First-principles data

crystal & symmetry & system & functional & remark & result & experiment \\
\hline
orthorhombic Au₂MnZrSe₄ & Fmm2 & - & optPBE-vdW & - & V/N 27.2 A^3/atom & - \\
monoclinic ZnCd₃As₄O₁₄ & C2 & - & HISS+SOC & - & V/N 13.1 A^3/atom & - \\
hexagonal RbY₂TlSe₄ & P-6m2 & - & SCAN & doubtful: it includes the strain energy of another functional's geometry & heat of formation -1.79 eV/atom & - \\
rhombohedral BaBiO3 & R-3 & +1.6% uniaxial strain along [0001], other dimensions held & r2SCAN & - & strain energy 2.236 meV per atom; uniaxial tensile stress (negative in compression) 2.670 GPa & - \\
tetragonal TiCoAgCu & P4mm & - & HSEsol & - & calculated band gap E_g 0.00 eV & - \\
rhombohedral MgPb₂Ge₂S₅ & R3m & - & GW (G₀W₀@PBEsol) & - & calculated band gap E_g 0.33 eV & - \\
rhombohedral Y₂CBr₂ & R-3m & - & r²SCAN+D3(BJ) & - & heat of formation -1.71 eV/atom & - \\
AgI & P-3m1 & - & vdW-DF3-opt1 & - & V/N 31.2 A^3/atom & AgI (P6mm): volume = 34.45 Å³/atom (diffraction) \\
trigonal Nb₄CN & P-3m1 & - & HSE06 & - & V/N 13.7 A^3/atom & - \\
tetragonal Cs₂SeF₂Br₄ & I4/mmm & - & r2SCAN & - & theoretical density 3.905 g/cc; mean distance to the closest neighbouring atom 2.628 Å; a-axis length 7.523 Å; c 10.56 Å; average distance between each Br atom and its closest neighbour 2.607 Å & - \\
hexagonal SrNi₂In₃ & P6/mmm & - & LAK & - & heat of formation -0.19 eV/atom & - \\
tetragonal MgLuY & I4mm & - & BEEF-vdW & - & calculated band gap E_g 0.00 eV & - \\
monoclinic Al₃Tl₂P₃S₃ & Pm & - & PET-OMAD-S+D3(BJ) (machine-learned potential) & - & heat of formation -0.41 eV/atom & - \\
In2B3N5 & I-4m2 & - & LDA & - & calculated band gap E_g 0.66 eV & - \\
Au3Ag4 & Immm & +1.2% uniaxial strain along [010] & MACE-MPA-0 (machine-learned potential) & without LO-TO splitting & highest Γ-point phonon frequency 134 1/cm & - \\
TaTiSi2As2 & P4mm & - & optB88-vdW & - & density of electronic states g(E) within roughly 0.2 eV on either side of the Fermi level 0.289 states/eV per atom & - \\
monoclinic Ge₃S₅Se & Cm & - & r²SCAN+rVV10 & - & V/N 20.4 A^3/atom & - \\
zincblende MgSe & - & - & WC & - & calculated band gap E_g 2.50 eV & band gap = 4.0 eV (zincblende) \\
BaAg2SnS2Se2 & C2 & -2% biaxial strain in the (001) plane & HSE06 & - & lowest Γ-point phonon frequency excluding acoustic modes (imaginary reported as negative) 39.88 1/cm & - \\
Mg2Cd3S2Te3 & Imm2 & - & PET-MAD-S 1.6+D3(BJ) (machine-learned potential) & - & V/N 29.5 A^3/atom & - \\
hexagonal VRu₃ & P6₃/mmc & - & HSEsol+SOC & - & calculated band gap E_g 0.00 eV & - \\
orthorhombic Au₂SnGeTe₄ & Fmm2 & - & PBEsol & without LO-TO splitting & highest Γ-point phonon frequency 213 1/cm & - \\
tetragonal HfZr₂TiO₈ & I-42m & - & HSE06 & - & calculated minimum vertical band gap 5.397 eV & - \\
trigonal Ti₃Nb₃C₄Si₂ & P3m1 & - & PET-OMAD-S (machine-learned potential) & - & lowest Γ-point phonon frequency excluding acoustic modes (imaginary reported as negative) 79.31 1/cm & - \\
AsSBr & P-1 & - & LDA & - & lowest Γ-point phonon frequency excluding acoustic modes (imaginary reported as negative) 73.84 1/cm & - \\
orthorhombic GeClI & Pnma & - & r2SCAN & - & calculated band gap E_g 2.77 eV & - \\
orthorhombic Ga₃Al₂AsSb₄ & Imm2 & -1.5% uniaxial strain along [010] & HSEsol & - & calculated minimum vertical band gap 0.907 eV & - \\
fct CoPt & - & -2.4% uniaxial strain along [110] & r²SCAN+SOC & - & net magnetization 1.22 μB per atom & unstrained CoPt (P4/mmm): net moment = 1.2 μB/atom \\
tetragonal InGaAl₂N₄ & P-42m & - & PBEsol on HSE06 bands+SOC & - & direction-averaged μ_e at room temperature 1045 cm2/V·s; basal-plane electron mobility at room temperature 1078 cm2/V·s; μ_e along c at room temperature 978.4 cm2/V·s; average electron mobility in the strained plane at room temperature 1078 cm2/V·s; out-of-plane electron mobility at room temperature under in-plane strain 978.4 cm2/V·s; orientation-averaged mobility of holes at room temperature 47.26 cm2/V·s & - \\
rhombohedral Be₃CdZn₃Te₇ & R3m & - & r2SCAN & without LO-TO splitting & highest Γ-point phonon frequency 482 1/cm & - \\
CaIrPtSi2 & I-4m2 & - & PBEsol & - & heat of formation -0.94 eV/atom & - \\
YScIn2N4 & P4mm & -1% uniaxial strain along [001] & r2SCAN & - & mean transverse strain ε_trans 0.326 % & - \\